Computed values

tetragonal LiCuGa2Te4(1 0 2) slab (I-4, No. 82)
functional: r²SCAN+rVV10
surface energy σ: 0.49 J m-2

tetragonal NiRhAs (P4/nmm, No. 129)
functional: DFT (r2SCAN)
V/N: 13.1 Å^3/atom
observed: volume 12.93 Å³/atom (diffraction)

Au2(SeO3)2(SeO4) (Cmc21), Mo on Se's site
functional: r²SCAN+rVV10, against HSE06's band edges
E_C − E_D: 2.34 eV
deepest defect energy level (above the VBM or below the CBM, whichever is closer): 0.32 eV
photon energy ħω_max at the maximum of the defect emission band: 1.34 eV
classical carrier capture barrier ΔE_b: 0.42 eV

γ-B
functional: r²SCAN+rVV10
E_form: 0.03 eV atom⁻¹
observed: B (amorphous): formation enthalpy 3.8 kJ/mol (298.15 K, relative to crystalline boron)

baddeleyite-type TaON(1 1 1) slab
functional: DFT (r2SCAN)
surface energy σ: 1.57 J m-2

hexagonal BaCo2In9 (P6/mmm, No. 191)
functional: r²SCAN+rVV10
V/N: 23.1 Å^3/atom

Na2SnSe3 (P21/c)
functional: HSE06+D3
theoretical direct gap E_g^dir: 2.38 eV
theoretical band gap including spin-orbit coupling: 2.30 eV
volumetric mass density: 4.36 g cm⁻³
formation energy with respect to competing phases: 43 meV/atom
observed: Na2SnSe3 (orthorhombic): density 3.86 g/cm³ (single crystal, calculated from X-ray cell)

hexagonal Mn5Si3 (P6_3/mcm, No. 193)
functional: r²SCAN+rVV10
V/N: 12.5 Å^3/atom
observed: volume 12.38 Å³/atom (diffraction)

trigonal Zr2N (P-3m1, No. 164)
functional: DFT (r2SCAN)
E_form: -1.34 eV atom⁻¹

rhombohedral Ag2Ta4O11 (R-3c, No. 167)
functional: HSE06, of the electrons alone, at long wavelengths
refractive index anisotropy (Δn): 0.073
refractive index: 2.235

monoclinic InGa2Te3 (C2/m, No. 12)
functional: hybrid DFT (HSE06)
theoretical VBM–CBM gap: 1.86 eV

LaMgSi2 (I41/amd)
functional: DFT (r2SCAN)
bulk modulus K: 75 GPa

Ni15Zn4Ge (P4/mmm), (100) surface
functional: DFT (r2SCAN)
surface energy σ: 2.14 J m-2

LaSc2O4 (Cmcm)
functional: r²SCAN+rVV10
E_form: -3.66 eV atom⁻¹

cubic FeCo7 (Fm-3m, No. 225), interstitial He atom (He_i)
functional: DFT (r2SCAN)
E_b of one added He atom: -4.75 eV
lattice volume expansion due to a single helium interstitial: 7.4 Å^3
net cell magnetic moment change ΔM for one added He atom: 0.24 μB

Re3Ni (P63/mmc)
functional: r²SCAN+rVV10
E_form: -0.12 eV atom⁻¹

Zr3ZnN (Cmcm), (001) surface
functional: DFT (r2SCAN)
surface energy σ: 1.97 J m-2

TlCa2Cl5 (P21/c)
functional: r²SCAN+rVV10
E_form: -2.42 eV atom⁻¹

Mg3Nb2O8 (C2/c)
functional: the study of doping limits (r²SCAN, against HSE06's band edges)
n-type dopability limit below the conduction-band minimum (CBM): 0.66 eV

BaPb3Te4 (R-3m)
functional: r²SCAN+rVV10
bulk modulus K: 41 GPa

monoclinic LaNb7O12 (P2_1/c, No. 14), interstitial Na atom (Na_i)
functional: r²SCAN, against HSE06's band edges
E_C − E_D: 0.19 eV
deepest defect energy level (above the VBM or below the CBM, whichever is closer): 0.19 eV

alpha′-Ga2S3 (Cc, No. 9)
functional: DFT (r2SCAN)
modulus of elasticity in shear: 27 GPa
elastic modulus: 65 GPa

orthorhombic CaSnO3 (Pnma, No. 62)
functional: an optimally tuned hybrid (PBE-based)
tuned fraction of short-range exact exchange: 26.5 %
Wannier function spread (tuning orbital): 1.02 Å²

monoclinic Na3SnSb3(2 0 1) slab (Cm, No. 8)
functional: DFT (r2SCAN)
H2O adsorption energy ΔE_ads in the molecular state from r2SCAN: -0.58 eV

monoclinic LiPH2S2 (C2/m, No. 12)
functional: r²SCAN+D4
theoretical VBM–CBM gap: 2.92 eV

monoclinic HfTa2Te6 (C2/m, No. 12)
functional: vdW-DF-cx
E_form: -0.47 eV atom⁻¹

monoclinic Cu2CdSiTeS3(0 1 0) slab (Cm, No. 8)
functional: RPBE
remark: on (010), next to Cd, Cu and S
dissociative chemisorption energy of H2 with fragments on neighbouring sites at the RPBE level: 0.43 eV

rhombohedral Ca2Pt3Ga (R-3m, No. 166)
functional: DFT (r2SCAN)
V/N: 18.5 Å^3/atom

trigonal Ba5Nb4O15 (P-3m1, No. 164)
functional: DFT (r2SCAN)
V/N: 14.4 Å^3/atom
observed: volume 14.28 Å³/atom (298 K, diffraction)

Tb5Se4 (R-3m)
functional: r²SCAN+rVV10
remark: 4f moments left out
net magnetic moment μ: 0.00 Bohr magnetons per atom

CePd7Au4 (P-1)
functional: DFT (r2SCAN)
V/N: 16.7 Å^3/atom

Ag5Ga2 (C2/c)
functional: DFT (r2SCAN)
V/N: 16.9 Å^3/atom